When unstrained CuAl0.5Ga0.5O2 (alloy, R-3m) is measured, the band gap is 2.84 eV (optical absorption). We ran PBEsol on trigonal Cu2GaAlO4 in P-3m1 (with -1.2% equibiaxial strain applied parallel to (0001)) and found that its calculated widest gap near the Fermi level is 1.401 eV and its calculated gap between filled and empty levels is 1.401 eV.
When a (11-20)-oriented surface of rhombohedral LuScNi2Sb2 in R3m (6.5 Å thick film) is calculated with PBEsol, the surface energy is 1.6 J/m².
When a neutral S vacancy in TiS2 in P-3m1 (27-atom cell, S-rich) is calculated with PBE+D3(BJ), the formation energy is 2.3 eV.
We ran PBEsol on the (010) surface of WMo4 in Fmmm (6.7 Å film) and found that its surface energy is 3.3 J/m².
When a (100)-oriented surface of monoclinic FePtGeSi in P2_1 (4.7 Å thick film) is calculated with PBE (remark: doubtful), the mean distance to the nearest neighbour is 2.317 Å, the distance between the film's outermost nuclei is 3.302 Å and the shortest distance between two atoms is 2.265 Å.
When Al substituting for Ge in Ge2Ti2Te5 in P-3m1 (25% Al) is calculated with LDA (remark: doubtful), the density of states within about 0.4 eV of the Fermi level is 0.707 states/eV per atom.
We ran r2SCAN on the (110) surface of MoNiSi in F-43m (9.9 Å film) and found that its density of states within about 0.2 eV of the Fermi level is 0.764 states/eV per atom, its spin polarisation near the Fermi level is 65.33 % and its largest spin moment on one atom is 1.304 μB.
When substitutional Nb on the W site in cubic WS3 in Pm-3m (1 of 8 replaced) is calculated with PET-OMat-S (machine-learned potential), the substitution energy is -1.3 eV.
We ran PBE on a (010)-oriented surface of monoclinic Y2ScInN4 in Cm (8.4 Å thick film) and found that its ionization potential is 3.4 eV.
We ran PBEsol+D3(BJ) on a sheet of LaOBiSe2 and found that its ionization potential is 5.4 eV.
We ran PBEsol on cubic AlIn3As4 in P-43m and found that its bulk modulus is 60 GPa.
We ran HSE06 on a neutral Al antisite on the In site (site 2 of 4) in monoclinic In4AlP3Sb2 in Cm (periodic cell with 30 atoms) and found that its calculated gap between filled and empty levels is 0.076 eV.
We ran PBE on substitutional O on the N site (site 4 of 6) in monoclinic GaAlN2 in Cm (1 of 18 replaced) and found that its substitution energy is -0.6 eV.
We ran rev-vdW-DF2 on monoclinic CdSnIBr3 in Cm and found that its mean distance from Br to its 3 nearest neighbours is 2.913 Å and its mean distance from I to its 3 nearest neighbours is 3.102 Å.
When the (010) surface of AlBN2 in Pmc21 (15.1 Å film) is calculated with HSE06, the ionization potential is 6.0 eV.
We ran PET-OMat-S (machine-learned potential) on rhombohedral Pd4SeS7 in R3 and found that its formation energy is -0.2 eV per atom.
We ran r2SCAN on tetragonal CuTi2S4 in I4_1/amd (remark: doubtful) and found that its density of states within about 0.4 eV of the Fermi level is 0.458 states/eV per atom.
When bulk CaO (NaCl type, Fm-3m) is measured, the band gap is 7.0 eV (approximate value). We ran PBE+D3(BJ) on a (110)-oriented surface of CaO (6.8 Å thick film) and found that its calculated band gap is 2.2 eV.
When the (11-20) surface of GaAlPSb in R3m (8.2 Å film) is calculated with PET-OMat-S (machine-learned potential), the surface energy is 0.5 J/m².
We ran PBE on substitutional Si on the As site (next to 3 Hf and 6 Ru) in trigonal Hf3Ru3As2P in P3 (1 of 6 replaced) and found that its density of states within about 0.4 eV of the Fermi level is 0.493 states/eV per atom.
We ran r2SCAN on YCBr in C2/m and found that its density of states within about 0.4 eV of the Fermi level is 0.249 states/eV per atom.
When the (100) surface of MgZn2S2Se in I-4m2 (4.0 Å film) is calculated with PBE, the ionization potential is 5.9 eV.
We ran LDA on a (001)-oriented surface of tetragonal MgZnO2 in I4_1/amd (6.4 Å thick film) and found that its electron affinity is 3.3 eV.
We ran PBE+D3 on monoclinic CdZnP2S6 in C2 and found that its calculated widest gap near the Fermi level is 1.979 eV and its calculated gap between filled and empty levels is 1.979 eV.
We ran PBE on a (11-20)-oriented surface of hexagonal TaNbN2 in P-6m2 (4.4 Å thick film) and found that its density of states within about 0.2 eV of the Fermi level is 0.864 states/eV per atom.
When substitutional Ga on the Ge site in orthorhombic Sn3Ge2SiN8 in Imm2 (1 of 4 replaced) is calculated with PBEsol (remark: doubtful: it includes the strain energy of another functional's geometry), the substitution energy is 0.6 eV.
When a neutral Pd-on-Pt antisite (site 2 of 2) in PtPd2NiSi4 in Pm (32-atom cell, from the pure elements) is calculated with r2SCAN (remark: doubtful: it includes the strain energy of another functional's geometry), the formation energy is 0.4 eV.
We ran LDA on the (11-20) surface of Zn3S2Se in P3m1 (5.8 Å film) (remark: doubtful: it includes the strain energy of another functional's geometry) and found that its surface energy is 0.6 J/m².
When a 2D sheet of NbS2I2 is calculated with r2SCAN, the lattice constant a is 7.197 Å, the lattice constant b is 11.75 Å and the height between the outermost atoms is 4.060 Å.
When the (001) surface of rock-salt LaSb in Fm-3m (12.9 Å film) is calculated with PBEsol, the surface energy is 0.6 J/m².
We ran SevenNet-l3i5 (machine-learned potential) on hexagonal PbSiC2 in P6_3mc and found that its volume is 14 Å³ per atom.
We ran MACE-MPA-0 (machine-learned potential) on a neutral Ni antisite on the Cu site in L10 NiCu (32-atom supercell, Ni-rich conditions) and found that its formation energy is 0.1 eV.